We ran DFT-r2SCAN on the (001) surface of ZrP2O7 (Pnnm) (10.9 Å film) and found that its ionization energy is 8.42 eV.

We ran TASK on the (110) surface of TiSiC2 (Pmc21) (11.4 Å film) and found that its ionization energy is 4.14 eV.

We ran mTASK on Ag2SiTe3(010) (Cmc21) (3.8 Å thick film) and found that its ionization energy is 5.07 eV.

We ran SG4 on 2H-AgAlO2(10-10) (10.0 Å thick film) and found that its ionization energy is 5.07 eV.

When Li4BaBi2(10-10) (R-3m) (7.0 Å thick film) is calculated with HSE12 (remark: doubtful: the cells may differ in a second way, such as a distortion that only some of them made, so their differences needn't come from the stated change), the ionization energy is 3.18 eV.

When a sheet of W3Mo2S7Se3 (Cm) (2 layers) is calculated with rVV10 (remark: doubtful), the ionization energy is 4.82 eV.

We ran DFT-r2SCAN on EuH2(001) (Pnma) (10.4 Å thick film) and found that its ionization energy is 1.96 eV.

When ZrS2(001) (Fd-3m) (12.9 Å thick film) is calculated with DFT (LDA), the ionization energy is 6.05 eV. Measurements on ZrS2 (P-3m1) find an ionisation energy of 6.9 eV (single crystal, (001) face, photoemission threshold).

We ran r²SCAN+rVV10 on YAuO(100) (P4/nmm) (3.8 Å thick film) and found that its ionization energy is 5.90 eV.

When a (001) film of GeO2 (about 10 Å thick) is calculated with DFT-r2SCAN, the ionization energy is 8.03 eV.

When NaFeGe2O6 pyroxene(110) (13.1 Å thick film) is calculated with DFT-HSE06 (remark: not the ground state), the ionization energy is 8.05 eV.

When HgZn2S2Se(11-20) (P3m1) (9.9 Å thick film) is calculated with DFT (LDA), the ionization energy is 5.93 eV.